Calculated properties

WRh3 intermetallic (P6_3/mmc) was studied in PBE, where its incompressibility equals 287 GPa.
Within r2SCAN+rVV10, KBi2CuS4 (potassium bismuth copper sulfide) (Cmcm) is found to have an incompressibility of 50 GPa.
Within r2SCAN+U, uranyl oxide (Pm-3n) is found to have an incompressibility of 290 GPa.
Within r2SCAN, La4PdO7 (lanthanum palladium oxide) (C2/m) is found to have an incompressibility of 126 GPa.
ErPdSn intermetallic (P-62m) was studied in PBE, where its incompressibility equals 97 GPa.
Within r2SCAN+U, ordered inverse spinel MnMg2O4 is found to have an incompressibility of 166 GPa.
Within r2SCAN+rVV10, Cs2Nb3Re3Se6 (cesium niobium rhenium selenide) (P-6) is found to have an incompressibility of 36 GPa.
Within r2SCAN, SrCaAu2Si2 (P-3m1) is found to have an incompressibility of 71 GPa.
Within r2SCAN, Y2MgCu2 intermetallic (P4/mbm) is found to have an incompressibility of 65 GPa.
Within PBE, CsCl-type rhodium aluminide is found to have an incompressibility of 196 GPa.
ScPdAs (scandium palladium arsenide) (F-43m) was studied in r2SCAN+rVV10, where its incompressibility equals 122 GPa.
Within r2SCAN, Ru3As2P4 (Pnnm) is found to have an incompressibility of 186 GPa.
Zr4NiPt intermetallic (I422) was studied in r2SCAN, where its incompressibility equals 136 GPa.
GdAu (Cmcm) was studied in r2SCAN, where its incompressibility equals 85 GPa.
When NiTe2 (P-3m1) is measured, the bulk modulus is 53.3 GPa (synchrotron powder XRD at room temperature). CdI2-type nickel ditelluride was studied in r2SCAN, where its incompressibility equals 44 GPa.
LaCuSb2 (lanthanum copper antimonide) (P4/nmm) (NM calculation) was studied in r2SCAN, where its incompressibility equals 70 GPa.
ScMgAg (P4/nmm) was studied in r2SCAN, where its incompressibility equals 61 GPa.
Within PBE, LaMgCu intermetallic (P-62m) is found to have an incompressibility of 49 GPa.
SrBC2Cl (Ama2) was studied in r2SCAN, where its incompressibility equals 69 GPa.
Within r2SCAN+rVV10, Na3Ni10O20 (sodium nickel oxide) (P-1) is found to have an incompressibility of 69 GPa.
Sc3PbB (scandium lead boride) (Pm-3m) was studied in r2SCAN, where its incompressibility equals 84 GPa.
In the lab, ZrO2 (P21/c) shows a bulk modulus of 159 GPa (powder, 298 K, synchrotron X-ray diffraction under hydrostatic pressure). Within PBE, rutile-type zirconium oxide is found to have an incompressibility of 196 GPa.
Cu2ThSe4 (copper thorium selenide) (Cccm) was studied in r2SCAN+rVV10, where its incompressibility equals 72 GPa.
Tl2AgCuTe2 (Pmn21) was studied in r2SCAN+rVV10, where its incompressibility equals 46 GPa.